Computed values

1. Ga$_4$MgO$_8$Zn [F$\bar{4}$3m]: MACE-MPA-0 (machine-learned potential) compression modulus 164 GPa
2. MgInAlO4 [R3m]: MACE-MPA-0 (machine-learned potential) compression modulus 154 GPa
3. OSZr [P2$_1$3]: PBEsol compression modulus 144 GPa
4. CHf [Fm$\bar{3}$m], cell parameters taken from TiC: MACE-MPA-0 (machine-learned potential) compression modulus 543 GPa [observed: unstrained CHf (B1 NaCl, Fm-3m): bulk modulus = 242 GPa (298 K)]
5. K2PtH4 [I4/mmm]: optB88-vdW compression modulus 19 GPa
6. NVW [Cm]: PET-MAD-S 1.6 (machine-learned potential) compression modulus 287 GPa
7. NaLaZr2O6 [P4/mmm]: PBE compression modulus 157 GPa
8. Y4Sc2InBN8 [Pm]: PET-OMat-S (machine-learned potential) compression modulus 115 GPa
9. Al$_4$As$_5$Ga [Cm]: GFN1-xTB (tight binding) compression modulus 65 GPa
10. CdMg$_2$O$_4$Zn [Pm]: MACE-MPA-0 (machine-learned potential) compression modulus 103 GPa
11. MnO$_4$Ti [Cmmm]: PET-OMat-S (machine-learned potential) compression modulus 200 GPa
12. In$_2$O$_5$Zn$_2$ [P6$_3$/mmc]: MACE-MPA-0 (machine-learned potential) compression modulus 136 GPa
13. L21 Co$_2$FeGa: PBEsol compression modulus 217 GPa
14. AgLi$_3$ [I4/mmm]: PBEsol compression modulus 29 GPa
15. AsIn$_4$P$_3$ [Cm]: PBEsol compression modulus 64 GPa
16. Ge$_2$N$_8$Si$_3$Sn [Pm]: PET-OMAD-S (machine-learned potential) compression modulus 151 GPa
17. Al$_3$As$_8$Nb$_3$ [P$\bar{6}$]: PET-OMat-S (machine-learned potential) compression modulus 19 GPa
18. PtAs2 [Pa-3]: PBEsol compression modulus 156 GPa [observed: bulk modulus = 224 GPa (cubic pyrite, powder, synchrotron X-ray diffraction in diamond anvil cell)]
19. CoCuPtRu [P4mm]: SevenNet-0 (machine-learned potential) compression modulus 221 GPa
20. Ge$_5$Se$_6$Sn [Pm]: PET-MAD-S 1.6 (machine-learned potential) compression modulus 31 GPa
21. Tl2LiScF6 [Fm-3m], at 6 GPa: PBE compression modulus 73 GPa
22. 2H-Ge: GFN1-xTB (tight binding) compression modulus 70 GPa [observed: Ge (diamond cubic, Fd-3m): bulk modulus = 77 GPa]
23. Cu [Fm-3m]: PBEsol (remark: doubtful) compression modulus 182 GPa [observed: bulk modulus = 140 GPa (cold-drawn)]
24. C$_2$SiW [Pm]: SevenNet-l3i5 (machine-learned potential) compression modulus 257 GPa